| crystal | case | experimental value | method | V/N [Å³/atom] |
|---|---|---|---|---|
| Anh-B (Mg₁₄Si₅O₂₄) | (001) in-plane biaxial strain of -1% | unstrained Mg14Si5O24 (Pbam): volume 9.72 Å³/atom (diffraction) | rigid-ion Morse (force field) | 9.9 |